When orthorhombic SnPb2S3(100) surface in Immm, No. 71 (8.3 Å film) is calculated with HSEsol, the calculated band-gap energy is 1.50 eV. In experiments on GaP (P63mc), the band gap is 2.19 eV (nanostructure, film, 10 K, photoluminescence excitation). We ran DFT (LDA) on wurtzite GaP in P63mc, No. 186 and found that its calculated band-gap energy is 1.26 eV. We ran DFT-HSE06 on rhombohedral Sc2AlInO6 in R3, No. 146 and found that its calculated band-gap energy is 5.12 eV. When trigonal InAl2N3(11-20) surface in P3m1, No. 156 (8.1 Å film) is calculated with HSE06@PBE, the calculated band-gap energy is 2.13 eV. We ran DFT-HSE06 on 4H-Ge(0001) surface (19.7 Å film, hydrogen-capped) and found that its calculated band-gap energy is 0.80 eV. When orthorhombic SnSiO4(010) surface in Cmmm, No. 65 (6.4 Å film) is calculated with HSE06@PBE, the calculated band-gap energy is 3.50 eV. We ran HSE06@PBE on monoclinic PbSnO2 in P21/m, No. 11 and found that its calculated band-gap energy is 1.13 eV. We ran PBE0@PBE on tetragonal MgZn4S5(100) surface in I-4, No. 82 (4.3 Å film) and found that its calculated band-gap energy is 3.99 eV.